According to r²SCANh, a neutral O interstitial in CsTiO6I (P312) (27-atom cell) has a calculated max. energy gap near E_F of 3.248 eV and a calculated HOMO-LUMO energy gap ΔE_HL of 3.248 eV.
At the HSE12s level, an oxygen dopant on a fluorine site (O_F) (next to 1 Au) in CuAuF5 (#15) (sublattice concentration 1/20) shows a calculated max. energy gap near E_F of 3.471 eV, a calculated HOMO-LUMO energy gap ΔE_HL of 3.471 eV, a total spin moment m_s of the cell of 5 μB and a largest local spin magnetic moment μ_spin of 0.892 μB.
At the HSE06 level, neutral antisite tellurium on the sulfur sublattice (Te_S) (site 1 of 3) in MgCd6S3Te4 (#160) (42-atom supercell) shows a calculated max. energy gap near E_F of 1.023 eV and a calculated HOMO-LUMO energy gap ΔE_HL of 1.023 eV.
At the HSE06 level, Sn3Si5 (#121) shows a calculated max. energy gap near E_F of 1.048 eV and a calculated HOMO-LUMO energy gap ΔE_HL of 1.048 eV.
In experiments on undoped Sr2SnO4 (Cmce), the optical gap is 4.6 eV (roughly, at an unstated temperature, by optical absorption). According to r2SCAN, a rhodium dopant on a strontium site (Rh_Sr) in Sr2SnO4 (#138) (sublattice concentration 1/8) has a calculated max. energy gap near E_F of 0.821 eV and a calculated HOMO-LUMO energy gap ΔE_HL of 0.821 eV.
According to r2SCAN, Cl substituting for Se (site 4 of 4) in KLaGeSe4 (P21) (1 in 16) has a calculated max. energy gap near E_F of 1.457 eV and a calculated HOMO-LUMO energy gap ΔE_HL of 0.000 eV.
At the HSE06 level, P substituting for Te (3-fold site) in Ru3Te8 (R-3) (1 in 24) shows a calculated max. energy gap near E_F of 0.227 eV and a calculated HOMO-LUMO energy gap ΔE_HL of 0.000 eV.
At the HSE06 level, Ge6S3Se2Te (#8) (remark: doubtful: it relaxed to a cell whose proportions differ from the given one's by over 8%) shows a calculated max. energy gap near E_F of 1.214 eV and a calculated HOMO-LUMO energy gap ΔE_HL of 1.214 eV.